Calculated properties

According to MACE-MPA-0 (machine-learned potential), monoclinic Ga₅AlP₅As (Cm) (+1% biaxial strain in the (001) plane) has a volume per atom of 21.5 Å^3/atom.
According to revPBE, wurtzite gallium mononitride has a volume per atom of 12.1 Å^3/atom. In experiments on GaN (P63mc), the volume is 11.52 Å³/atom (diffraction).
According to SCAN, cubic hafnium(IV) sulfide (HfS₂) (Fm-3m) has a volume per atom of 19.7 Å^3/atom.
At the DFT-LDA level, trigonal ordered Sn₀.₃₇₅Ge₀.₃₇₅Si₀.₂₅ (P3m1) shows a volume per atom of 25.2 Å^3/atom.
According to DFT (PBEsol), stannite-type Cu₂HgSiTe₄ (-1.2% biaxial strain in the (001) plane) has a volume per atom of 27.1 Å^3/atom.
According to PBE+D3(BJ), WMo2VSe8 (P-6m2) has a volume per atom of 19.6 Å^3/atom.
According to CHGNet 0.3.0 (machine-learned potential), orthorhombic Ni-Pd-In compound Ni₂PdIn₃ (Cmmm) (+1% biaxial strain in the (001) plane) has a volume per atom of 18.8 Å^3/atom.
At the MACE-MPA-0 (machine-learned potential) level, In2B5AlN8 (P3m1) shows a volume per atom of 8.6 Å^3/atom.
At the PBE+D4 level, CdInTeSe (P4/mmm) (+4.5% uniaxial strain along [110]) shows a volume per atom of 27.0 Å^3/atom.
At the MACE-MPA-0 (machine-learned potential) level, cubic cobalt metal (Co) (Fm-3m) (+0.5% biaxial strain in the (110) plane) shows a volume per atom of 11.0 Å^3/atom. When unstrained Co (Fm-3m) is measured, the volume is 11.17 Å³/atom (diffraction).
According to PET-MAD-S 1.6 (machine-learned potential), monoclinic ordered Mg₀.₁₂₅Zn₀.₈₇₅Te (Pm) (+0.8% uniaxial strain along [100]) has a volume per atom of 29.2 Å^3/atom.
At the DFT (PBE) level, tetragonal Ta-Co-Ni-Al compound TaCoNi₈Al₂ (P4/mmm) shows a volume per atom of 11.6 Å^3/atom.